Relaxed structures from a DFT study of interstitial Ag in LaAlO3 (R-3c)

They can include metastable forms and reference structures, such as a clean host or a free molecule. Learned potentials proposed many of the starting structures, and made any amorphous part.

A periodic cell (AgAl16La16O48, charge +3), relaxed in DD-RSH-CAM:
81
Lattice="-5.3688 3.0997 8.7405 -5.3688 -3.0997 -8.7405 0 -6.1993 8.7405" pbc="T T T"
La -5.347 -3.104 -5.454
Al -5.38 -6.174 -4.359
Al -8.028 -1.573 -4.364
O -5.302 -4.608 -3.309
O -4.095 -2.183 -3.294
O -6.806 -2.375 -3.165
Al -5.416 -3.128 -2.256
La -2.2 -1.231 -1.462
O -3.922 -3.841 -1.178
La -5.363 -6.201 -1.086
La -8.076 -1.552 -1.078
O -5.437 -1.57 -1.056
O -6.601 -3.998 -1.001
Ag -4.02 -2.324 0.008
O -5.321 -7.7 1.041
O -1.44 -0.65 1.017
O -4.157 -5.283 1.075
O -8.113 -3.083 1.089
O -2.604 -3.078 1.073
O -6.807 -0.677 1.069
O -9.5 -0.81 1.201
O -4.118 -0.807 1.196
O -6.88 -5.505 1.25
La -5.84 -3.417 1.48
Al -5.362 -6.276 2.221
Al -8.11 -1.507 2.216
Al -2.623 -1.52 2.273
O -3.918 -6.914 3.194
O -1.233 -2.273 3.182
O -6.59 -7.144 3.338
La -2.681 -4.65 3.294
O -3.945 -2.463 3.311
O -9.323 -2.425 3.339
O -6.688 -2.259 3.303
O -8.121 -0.021 3.323
La -5.386 0.006 3.321
O -2.737 -0.04 3.325
La -8.172 -4.691 3.39
O -5.473 -4.722 3.397
Al -5.357 -3.1 4.457
O -8.005 -6.161 5.419
O -2.566 -6.125 5.36
O -1.45 -3.703 5.419
La -8.024 -1.553 5.436
O -5.288 -1.527 5.435
O -4.085 0.876 5.418
La -5.358 -6.195 5.464
O -9.486 -3.933 5.55
O -6.802 -3.744 5.478
La -2.692 -1.546 5.47
O -6.72 0.711 5.454
O -4.122 -3.933 5.564
Al -2.677 -4.571 6.536
Al -5.298 -0.041 6.542
Al -8.03 -4.64 6.59
O -1.159 -5.342 7.507
O -6.588 -5.377 7.561
La -5.358 -3.091 7.649
O -3.909 -0.739 7.557
O -3.882 -5.565 7.682
O -9.244 -5.529 7.722
O -8.106 -3.126 7.709
O -2.718 -3.147 7.717
O -6.602 -0.87 7.688
O -5.296 1.535 7.667
Al -5.41 -6.107 8.743
Al -2.744 -1.591 8.721
Al -10.664 -6.156 8.777
Al -7.999 -1.64 8.754
La -8.049 -4.657 9.849
O -5.301 -4.621 9.789
La -2.677 -4.646 9.842
O -4.163 -2.217 9.777
La -5.334 0.005 9.836
O -6.82 -2.37 9.936
Al -5.378 -3.107 10.908
O -3.922 -3.814 11.948
O -6.607 -4.002 12.02
O -5.403 -1.587 12.078
Al -8.051 -4.647 13.041
La -5.235 -3.056 14.107

A periodic cell (AgAl16La16O48, charge +2, net moment 1 μB), relaxed in DD-RSH-CAM with forces of up to 0.15 eV/Å left:
81
Lattice="-5.3688 3.0997 8.7405 -5.3688 -3.0997 -8.7405 0 -6.1993 8.7405" pbc="T T T"
La -5.361 -3.107 -5.444
Al -5.384 -6.17 -4.359
Al -8.025 -1.577 -4.365
O -5.323 -4.6 -3.327
O -4.091 -2.182 -3.297
O -6.812 -2.395 -3.181
Al -5.403 -3.121 -2.237
La -2.221 -1.243 -1.447
O -3.923 -3.935 -1.24
La -5.348 -6.182 -1.084
La -8.051 -1.555 -1.084
O -5.515 -1.523 -1.118
O -6.604 -4 -0.998
Ag -4.019 -2.324 0.008
O -5.322 -7.696 1.035
O -1.436 -0.648 1.014
O -4.162 -5.282 1.08
O -8.102 -3.079 1.087
O -2.525 -3.125 1.135
O -6.815 -0.671 1.074
O -9.506 -0.814 1.205
O -6.881 -5.498 1.255
O -4.117 -0.713 1.258
La -5.819 -3.404 1.463
Al -5.365 -6.273 2.223
Al -8.112 -1.509 2.218
Al -2.636 -1.527 2.254
O -3.913 -6.91 3.19
O -1.226 -2.252 3.198
O -6.587 -7.143 3.339
La -2.679 -4.641 3.273
O -3.947 -2.465 3.315
O -9.318 -2.434 3.342
O -6.682 -2.261 3.293
O -8.121 -0.026 3.331
La -5.37 -0.002 3.304
O -2.716 -0.047 3.344
La -8.169 -4.692 3.388
O -5.476 -4.717 3.393
Al -5.36 -3.101 4.456
O -7.999 -6.16 5.419
O -2.563 -6.13 5.364
O -1.453 -3.703 5.419
O -5.287 -1.522 5.427
O -4.09 0.885 5.416
La -5.359 -6.207 5.484
O -6.81 -3.737 5.474
La -8.038 -1.546 5.454
La -2.679 -1.54 5.461
O -6.726 0.714 5.464
O -9.49 -3.929 5.558
O -4.127 -3.937 5.568
Al -2.674 -4.574 6.535
Al -5.296 -0.039 6.54
Al -8.028 -4.638 6.595
O -1.158 -5.349 7.502
O -6.585 -5.35 7.567
O -3.902 -0.735 7.552
O -3.877 -5.565 7.677
O -9.242 -5.54 7.719
O -2.718 -3.151 7.723
O -8.093 -3.147 7.729
La -5.369 -3.095 7.658
O -6.594 -0.876 7.684
O -5.306 1.531 7.67
Al -5.4 -6.128 8.745
Al -2.745 -1.59 8.724
Al -10.663 -6.157 8.774
Al -8.008 -1.62 8.752
La -8.04 -4.65 9.84
La -2.691 -4.665 9.842
O -5.315 -4.6 9.768
O -4.166 -2.207 9.779
La -5.357 0.006 9.841
O -6.823 -2.397 9.93
Al -5.381 -3.109 10.903
O -3.918 -3.818 11.94
O -6.599 -4.011 12.023
O -5.409 -1.587 12.079
Al -8.048 -4.646 13.041
La -5.239 -3.055 14.11

A periodic cell (AgAl16La16O48, charge +1), relaxed in DD-RSH-CAM:
81
Lattice="-5.3688 3.0997 8.7405 -5.3688 -3.0997 -8.7405 0 -6.1993 8.7405" pbc="T T T"
La -5.385 -3.117 -5.455
O -5.362 -4.597 -3.366
O -4.104 -2.187 -3.318
O -6.833 -2.415 -3.213
Al -5.405 -3.119 -2.237
La -2.261 -1.268 -1.449
O -3.941 -4.035 -1.318
O -5.599 -1.483 -1.198
La -5.347 -6.175 -1.107
La -8.049 -1.561 -1.109
O -6.619 -4.007 -1.015
Ag -4.036 -2.322 0.004
O -5.34 -7.697 1.008
O -1.449 -0.655 0.997
O -4.182 -5.286 1.061
O -8.107 -3.077 1.06
O -6.828 -0.673 1.056
O -6.897 -5.495 1.24
O -2.464 -3.177 1.177
O -9.523 -0.816 1.19
O -4.121 -0.602 1.3
La -5.815 -3.397 1.424
Al -5.381 -6.276 2.203
Al -8.124 -1.515 2.197
Al -2.659 -1.535 2.221
O -3.923 -6.917 3.164
La -2.691 -4.637 3.234
O -1.236 -2.242 3.196
O -6.599 -7.145 3.32
O -3.965 -2.468 3.29
O -9.329 -2.445 3.32
O -6.692 -2.274 3.261
O -2.701 -0.062 3.35
O -8.133 -0.036 3.317
La -5.376 -0.013 3.275
La -8.172 -4.693 3.358
O -5.486 -4.718 3.368
Al -5.376 -3.106 4.431
Al -0.031 -3.071 4.363
Al -2.668 1.513 4.356
O -2.582 -6.14 5.348
O -8.015 -6.162 5.394
O -6.828 -3.74 5.449
O -1.466 -3.713 5.401
La -8.063 -1.548 5.443
O -5.303 -1.521 5.398
La -2.681 -1.542 5.435
O -4.11 0.889 5.396
La -5.378 -6.219 5.483
O -9.506 -3.929 5.543
O -4.143 -3.94 5.548
O -6.746 0.713 5.456
Al -2.688 -4.584 6.515
Al -5.313 -0.043 6.521
Al -8.041 -4.642 6.577
O -1.178 -5.366 7.481
O -6.602 -5.333 7.55
O -3.913 -0.741 7.526
La -5.393 -3.104 7.643
O -9.261 -5.553 7.692
O -3.892 -5.571 7.652
O -8.093 -3.175 7.731
O -2.732 -3.161 7.709
O -6.607 -0.887 7.661
O -5.334 1.519 7.657
Al -5.407 -6.147 8.726
Al -8.032 -1.606 8.731
Al -2.76 -1.594 8.706
Al -10.682 -6.165 8.751
O -5.351 -4.578 9.721
La -8.045 -4.653 9.813
La -2.721 -4.684 9.822
O -4.18 -2.203 9.763
La -5.388 0.004 9.826
O -6.842 -2.427 9.908
Al -5.399 -3.115 10.878
O -3.93 -3.83 11.911
O -6.607 -4.019 12.01
O -5.423 -1.595 12.062
Al -8.06 -4.65 13.024
La -5.27 -3.065 14.102

A periodic cell (AgAl16La16O48, net moment 1 μB), relaxed in DD-RSH-CAM:
81
Lattice="-5.3688 3.0997 8.7405 -5.3688 -3.0997 -8.7405 0 -6.1993 8.7405" pbc="T T T"
La -5.383 -3.119 -5.458
O -5.374 -4.599 -3.356
O -4.099 -2.2 -3.32
O -6.825 -2.426 -3.227
Al -5.405 -3.118 -2.234
La -2.247 -1.261 -1.451
O -3.949 -4.048 -1.318
O -5.601 -1.47 -1.217
La -5.349 -6.171 -1.099
La -8.049 -1.562 -1.109
O -6.634 -3.992 -1.021
Ag -4.057 -2.34 0.01
O -5.321 -7.719 1.034
O -1.438 -0.665 0.997
O -4.168 -5.308 1.067
O -8.152 -3.078 1.057
O -6.825 -0.688 1.056
O -6.881 -5.541 1.192
O -2.461 -3.182 1.187
O -9.515 -0.811 1.183
O -4.112 -0.6 1.291
La -5.864 -3.423 1.46
Al -5.374 -6.286 2.203
Al -8.129 -1.509 2.199
Al -2.664 -1.538 2.213
O -3.926 -6.923 3.174
La -2.691 -4.639 3.233
O -1.248 -2.232 3.207
O -6.602 -7.145 3.319
O -3.971 -2.457 3.296
O -9.346 -2.404 3.327
O -6.702 -2.24 3.3
O -2.698 -0.059 3.337
O -8.131 -0.02 3.301
La -5.374 -0.012 3.273
La -8.172 -4.696 3.356
O -5.463 -4.736 3.389
Al -5.374 -3.103 4.44
Al -0.033 -3.062 4.361
Al -2.665 1.506 4.354
O -2.593 -6.135 5.346
O -7.995 -6.184 5.426
O -1.458 -3.724 5.396
La -8.061 -1.547 5.442
O -5.3 -1.528 5.414
La -2.683 -1.541 5.435
O -6.745 0.697 5.44
O -4.1 0.869 5.39
La -5.383 -6.215 5.479
O -9.496 -3.902 5.549
O -4.134 -3.934 5.542
O -6.81 -3.745 5.468
Al -2.689 -4.579 6.513
Al -5.311 -0.041 6.519
Al -8.035 -4.638 6.585
O -1.188 -5.341 7.51
O -3.922 -0.742 7.527
O -6.607 -5.328 7.571
La -5.394 -3.107 7.642
O -3.898 -5.554 7.651
O -9.264 -5.533 7.699
O -8.083 -3.167 7.727
O -2.743 -3.142 7.676
O -6.611 -0.873 7.662
O -5.312 1.525 7.653
Al -5.402 -6.154 8.726
Al -8.036 -1.603 8.733
Al -2.765 -1.597 8.695
Al -10.677 -6.163 8.755
O -5.358 -4.592 9.733
O -4.179 -2.23 9.742
La -8.044 -4.65 9.814
La -2.719 -4.679 9.821
La -5.382 0.001 9.829
O -6.833 -2.431 9.891
Al -5.399 -3.117 10.871
O -3.935 -3.852 11.903
O -6.614 -4.005 12.004
O -5.436 -1.57 12.027
Al -8.059 -4.65 13.024
La -5.247 -3.046 14.088

A periodic cell (AgAl16La16O48, charge -1), relaxed in DD-RSH-CAM with forces of up to 0.14 eV/Å left:
81
Lattice="-5.3688 3.0997 8.7405 -5.3688 -3.0997 -8.7405 0 -6.1993 8.7405" pbc="T T T"
La -5.211 -3.094 -5.542
Al -7.95 -1.653 -4.213
O -6.053 -1.999 -3.8
O -5.391 -4.562 -3.232
Ag -3.879 -2.605 -2.766
O -7.74 -2.813 -2.681
Al -6.073 -3.059 -2.274
La -5.261 -6.091 -1.088
O -5.662 -1.608 -1.137
O -6.618 -4.098 -0.956
La -8.157 -1.416 -0.953
O -3.965 -3.843 -0.876
La -2.433 -1.416 -0.851
Al -5.304 -9.207 0.027
Al -8.034 -4.649 0.008
Al -5.33 -0.017 -0.03
O -6.646 -5.508 1.016
La -5.318 -3.104 0.994
O -3.968 -0.879 1.017
O -5.122 -7.715 1.101
O -2.399 -3.067 1.127
O -9.363 -0.828 1.064
O -6.651 -0.717 1.105
O -3.892 -5.36 1.177
O -7.906 -3.094 1.152
O -1.278 -0.627 1.2
Al -5.304 -6.173 2.17
Al -7.957 -1.527 2.2
Al -2.612 -1.533 2.236
O -6.763 -6.901 3.082
O -8.027 0.085 3.141
La -2.609 -4.655 3.235
O -5.428 -4.615 3.224
O -3.95 -2.405 3.221
O -3.934 -6.84 3.317
La -7.97 -4.738 3.26
O -9.329 -2.291 3.296
O -1.286 -2.265 3.336
O -6.633 -2.23 3.344
O -2.765 0.001 3.328
La -5.296 0.071 3.297
Al -5.29 -3.129 4.307
Al -10.681 -3.038 4.393
O -6.679 0.628 5.346
O -4.343 1.048 5.309
La -5.277 -6.127 5.434
O -2.35 -6.117 5.391
O -3.93 -3.975 5.358
O -9.295 -3.887 5.405
La -2.728 -1.801 5.382
La -7.797 -1.722 5.419
O -7.884 -6.228 5.511
O -6.608 -3.865 5.487
O -5.207 -1.602 5.478
O -1.237 -3.77 5.585
Al -5.34 0.037 6.529
Al -7.981 -4.66 6.564
Al -2.601 -4.677 6.57
O -3.98 -5.602 7.528
O -9.351 -5.437 7.61
O -8.064 -3.081 7.614
O -6.655 -0.82 7.579
O -6.663 -5.304 7.735
La -5.31 -3.08 7.686
O -2.863 -3.141 7.66
O -5.429 1.605 7.688
O -1.309 -5.329 7.766
O -4.074 -0.697 7.784
Al -7.955 -1.511 8.735
La -7.962 -4.604 9.832
O -5.146 -4.643 9.801
O -6.605 -2.379 9.757
La -2.616 -4.573 9.919
O -3.958 -2.229 9.9
La -5.27 -0.011 9.869
Al -5.277 -3.077 10.916
O -6.616 -3.898 11.912
O -3.953 -3.731 12.015
O -5.427 -1.497 12.014
Al -7.891 -4.581 13.043
La -5.278 -3.04 14.157
